Calculated properties

AlN5Sc2Y2 (space group #8) was studied in GGA-PBEsol, where its lattice constant a equals 10.12 Å, its lattice constant b equals 4.618 Å, its lattice constant c equals 7.166 Å, its density equals 5.006 g/cm³, its mean distance to the nearest neighbour equals 2.149 Å and its β of the conventional cell equals 133.7 °.

Neutral antisite S on the Sn sublattice (S_Sn) (site 3 of 3) in S3SeSn2 (space group #2) (24-atom cell) was studied in LDA (remark: doubtful), where its computed widest gap near the Fermi level equals 0.780 eV and its computed gap between filled and empty levels equals 0.780 eV.

A neutral vacancy on the Ga sublattice (V_Ga) (site 3 of 4) in AsGa4Sb3 (space group #160) (32-atom cell, from the pure elements) was studied in GGA-PBEsol, where its defect formation energy equals 1.8 eV.

Within PET-OMAD-S (machine-learned potential), the 4H-SZn(10-10) surface (6.7 Å film) is found to have a surface energy of 0.6 J/m².

A neutral vacancy on the Ge sublattice (V_Ge) (site 1 of 3) in Ge3N8Si3 (space group #6) (28-atom cell) was studied in mBJ (remark: doubtful), where its computed widest gap near the Fermi level equals 1.970 eV.

Within GGA-PBEsol, the AsPTa2(010) surface (space group #44) (3.4 Å film) (remark: doubtful: it includes the strain energy of another functional's geometry) is found to have a surface energy of 2.0 J/m².

Sc3InN4 (space group R-3m) was studied in GGA-PBE, where its energy of formation equals -1.3 eV per atom.

A (001) film of CuAl5 (about 13 Å thick ({111} on the underlying cubic axes), with Mg for the outermost Al) was studied in GGA-PBE, where its computed band gap equals 0.0 eV.

the CoFe2Mn(010) surface (space group #44) (8.1 Å film) was studied in GGA-PBE, where its density of states within about 0.2 eV of the Fermi level equals 1.120 states/eV per atom, its spin polarisation near the Fermi level equals 0.36 % and its largest spin moment on one atom equals 3.069 μB.

the AlH3(001) surface (space group #58) (8.6 Å film) was studied in HSE06@PBE, where its computed smallest direct gap equals 3.448 eV. Experiment gives bulk AlH3 (R-3c) an optical gap of 3.72 eV (powder, UV-vis diffuse reflectance absorption edge).

The (100) surface of AlB2N3 (space group Imm2) (5.5 Å film) was studied in HSEsol, where its computed band gap equals 3.9 eV.

Br6ScV (space group #162) was studied in LDA, where its largest spin moment on one atom equals 1.761 μB.

Within GGA-PBE, the AgCl2Cs(001) surface (space group #63) (5.8 Å film) is found to have an electron affinity of 2.6 eV.

Within r²SCAN, ZrPbGeSiO8 (space group I-4) is found to have a volume of 11 Å³ per atom.

Neutral antisite Li on the Ta sublattice (Li_Ta) in LiNbO3-type LiO3Ta (40-atom cell) was studied in GGA-PBE, where its mean outward shift of the defect site's first shell of neighbours equals 0.117 Å and its largest shift of a host atom equals 0.284 Å.

AlSi11Ge12 (space group P3m1) was studied in GGA-PBE, where its lattice constant a equals 7.951 Å and its lattice constant c equals 9.777 Å.